Simulation summary

PET-MAD-S 1.6 (machine-learned potential) predicts that D022 NbAl3 has a highest zone-center phonon frequency of the computed cell of 367.3 cm^-1.
DFT (PBEsol) gives In3BN2P2 in P-4m2 a near-Fermi-level density of states (DOS, window half-width ≈ 0.2 eV) of 0.123 states/eV per atom.
DFT (r2SCAN) gives Cs2O8IBr in I-4m2 (remark: doubtful: the cell and its end members may not have kept one structure) a ΔE_mix vs. I41/amd CsO4Br and I41/amd CsO4I of 1.220 meV atom⁻¹.
PET-OMAD-S (machine-learned potential) gives BaMg4O5 in C2/m a lowest ω_opt(Γ) (< 0 if imaginary) of 78.58 cm^-1.
MACE-MPA-0+D3(BJ) (machine-learned potential) predicts that MgSnO3 in P2_1/m (under biaxial strain of -1.5% in the (001) plane) (remark: without LO-TO splitting) has a highest-frequency Γ mode without LO–TO splitting of 722 cm^-1.
When BaSe3 (P-421m) is measured, the volume is 28.15 Å³/atom (diffraction). rev-vdW-DF2 gives BaSe3 in P4/mbm an average volume per atom of 27.8 Å³/atom.
DFT (PBEsol) predicts that ScLu2TaO7 in Cmcm has a hole effective mass (harmonic mean over directions) of 1.732 m_e, a Hill shear modulus of 90.59 GPa, a VRH Young's modulus of 232.0 GPa, a highest zone-center phonon frequency of the computed cell of 906.8 cm^-1, a ν_H of 0.280 and a longitudinal sound velocity v_l (polycrystalline) of 5.898 km/s.
As measured, unstrained BaTiO3 (P4mm) has a highest zone-centre phonon of 519 cm⁻¹ (polycrystal, Raman). DFT (r2SCAN) gives tetragonal BaTiO3 in P4mm (-2.4% biaxial strain in the (110) plane, other dimensions held) (remark: without LO-TO splitting) a highest-frequency Γ mode without LO–TO splitting of 527 cm^-1.
PET-OMat-S (machine-learned potential) gives LaTaN2Te in P4mm an elastic stiffness coefficient c44 of 24.49 GPa, a ν_H of 0.319, a longitudinal sound velocity v_l (polycrystalline) of 4.661 km/s, a polycrystalline transverse sound velocity of 2.404 km/s and an elastic-constant Debye temperature T_D of 290.8 K.
optB88-vdW gives AlSnSbTe4 in R3m (remark: doubtful: it includes the strain energy of another functional's geometry) a ΔH_f of -0.26 eV atom⁻¹.
SOGGA predicts that ordered Si0.4Ge0.6 in C2/m (remark: doubtful: it includes the strain energy of another functional's geometry) has a ΔH_f of 0.01 eV atom⁻¹.
HSE06+D3 predicts that TiS2Br2 in C2/m has a highest zone-center phonon frequency of the computed cell of 613.9 cm^-1.
DFT (PBEsol) gives LuAu2Si2 in I4/mmm a density of 11.75 g/cm3, an average nearest-neighbor distance of 2.543 Å, a lattice constant a of 4.179 Å, a cell parameter along the c axis of 10.12 Å and an average of the 16 shortest interatomic distances from the Lu site of 3.223 Å.
DFT (LDA) predicts that Sr2NiCuAs2 in P-6m2 (lattice parameters set to Sr2NiCuP2 values) has a calculated bandgap of 0.00 eV.
DFT (r2SCAN) predicts that Mo2InC in P-6m2 has an intrinsic resistivity at 300 K of 40.3 micro-ohm cm.
optB88-vdW gives Li3MoS3F3 in R3 an average volume per atom of 15.5 Å³/atom.